* Co2PdPt (P4/nmm), (100) slab, slab thickness = 8.0 Å: HSE06 work function Φ 4.73 eV
* TaSe2 (R-3m), sheet, 4 layers: rVV10 work function Φ 4.84 eV; vs observed: TaSe2 (P63/mmc): work function = 5.5 eV (film, 4 layers, in-situ ultraviolet photoemission)
* La6PS5 (C2/m), (010) slab, slab thickness = 18.6 Å: HSE06 calculated bandgap 0.00 eV
* AuHg3Pt4Zr (Fmm2): r2SCAN density of electronic states g(E) within roughly 0.4 eV on either side of the Fermi level 0.513 states/eV per atom
* Au2Pd6Zr (C2/m), point defect V_Pd^{×} (next to 3 Au and 9 Pd), 36 atoms per supercell: r2SCAN+SOC density of electronic states g(E) within roughly 0.4 eV on either side of the Fermi level 0.516 states/eV per atom
* AlGaPtSc (Cmc2_1), point defect Cd_Al, substituted fraction x = 1/8: HSE06 density of electronic states g(E) within roughly 0.4 eV on either side of the Fermi level 0.336 states/eV per atom
* PtB, (11-20) film, about 9 Å thick, with Ni for the outermost Pt: r2SCAN work function Φ 4.88 eV
* KCa2O6I (R3), neutral Ca vacancy (site 1 of 2), 40-atom cell: LAK net spin magnetization integrated over the cell 2 μB, max. atomic spin moment ms 0.349 μB
* Ag4SrZn (P3m1), point defect Ca_Sr, substituted fraction x = 1/9: r2SCAN density of electronic states g(E) within roughly 0.4 eV on either side of the Fermi level 0.381 states/eV per atom
* Al3NiPt (P3m1), point defect V_Al^{×} (site 6 of 9), pure-element reservoirs, 45-atom supercell: HSE06 (remark: doubtful: it includes the strain energy of another functional's geometry) E_form 3.04 eV
* Al2Cl8Ti (C2/c), point defect Ta_Ti, substituted fraction x = 1/4: DD-RSH-CAM calculated occupied-unoccupied gap 4.211 eV, net spin magnetization integrated over the cell 9 μB, max. atomic spin moment ms 1.922 μB
* HfS2Se2Zr (Pm), free-standing 2D crystal, number of layers: 2: optB88-vdW (remark: doubtful) electron affinity χ 5.43 eV
* VSi2 (Fddd): r2SCAN (remark: doubtful: the cell's symmetry or starting geometry may have kept it from a lower structure) enthalpy of formation -0.09 eV per atom; vs observed: VSi2 (P6422): formation enthalpy = -112 kJ/mol (give or take 0.021, by high-temperature calorimetry)
* HfMn4Al (F-43m): vdW-DF2 density of electronic states g(E) within roughly 0.4 eV on either side of the Fermi level 1.175 states/eV per atom, spin polarization near EF 28.83 %, max. atomic spin moment ms 0.537 μB
* Heusler CuNi2Sb: r2SCAN+rVV10 density of electronic states g(E) within roughly 0.2 eV on either side of the Fermi level 0.463 states/eV per atom, mean Fermi velocity ⟨vF⟩ 6.812 10⁵ m/s
* ScRuNiSi2 (I-4m2), (100) surface, 9.6 Å film: HSE06 work function Φ 4.59 eV
* RhSn2SrZn (P4/nmm), (100) slab, slab thickness = 9.1 Å: OFR2 density of electronic states g(E) within roughly 0.2 eV on either side of the Fermi level 0.548 states/eV per atom
* Ti3Ta2NbRu6 (I4/mmm), neutral Ta-on-Ti antisite (site 1 of 2), 24-atom cell: HSE06 density of electronic states g(E) within roughly 0.4 eV on either side of the Fermi level 0.812 states/eV per atom
* Ba2RuAlO6 (Fm-3m): HSE06 (remark: not the ground state) ν (Hill average) 0.257, vL (polycrystal) 6.783 km s⁻¹, transverse wave speed cT in a polycrystalline solid 3.877 km s⁻¹, Debye temperature from elastic constants 557.7 K
* SrSbO2Cl (P21/m), (110) surface, 10.5 Å film: r2SCAN+rVV10 E_surf 0.51 J/m²
* thortveitite-type calcium pyroarsenate, point defect S_O (site 1 of 3), substituted fraction x = 1/21: HSE06 (remark: doubtful: the cell's symmetry or starting geometry may have kept it from a lower structure) substitutional energy 3.59 eV
* BNi6Si2 (P31m), point defect V_Ni^{×} (12-fold site), pure-element reservoirs, 27-atom supercell: HSE06 (remark: doubtful: it includes the strain energy of another functional's geometry) E_form 1.70 eV
* Ag2CuIn4 (C2/m), (110) slab, slab thickness = 4.1 Å: HSE06 (remark: doubtful: it includes the strain energy of another functional's geometry) E_surf 0.70 J/m²
* NaAcFeH6 (P3m1), neutral H interstitial, 27-atom cell, from the pure elements: r2SCAN E_form 0.96 eV
* MoSe10Ta3V (R3m), point defect Vac_Se^{×} (site 2 of 10), 45 atoms per supercell: rVV10 density of electronic states g(E) within roughly 0.4 eV on either side of the Fermi level 0.575 states/eV per atom, spin polarization near EF 4.14 %, net spin magnetization integrated over the cell 1.986 μB, max. atomic spin moment ms 0.624 μB
* Ca2RuSi2 (C2/m): PBEsol lowest zone-center optical phonon frequency (negative if imaginary) 110.1 cm^-1
* YFBr2 (Immm): r2SCAN+D3(BJ) average volume per atom 28.5 Å³ per atom
* Lu3S8Sm (P1): TASK net spin moment 0.44 Bohr magnetons per atom
* Sc4IrCuAuIn (P2/m): r2SCAN+SOC (remark: doubtful: it includes the strain energy of another functional's geometry) enthalpy of formation -0.73 eV per atom
* indium disilicate (In2Si2O7) (C2/m), point defect Na_In, substituted fraction x = 1/6: r2SCAN net spin magnetization integrated over the cell 2 μB, max. atomic spin moment ms 0.298 μB
* beta-B3Si: r2SCAN enthalpy of formation -0.04 eV per atom
* Al5Ni2TaTi2 (P4/mbm), (101) slab, slab thickness = 3.6 Å: r2SCAN density of electronic states g(E) within roughly 0.2 eV on either side of the Fermi level 0.664 states/eV per atom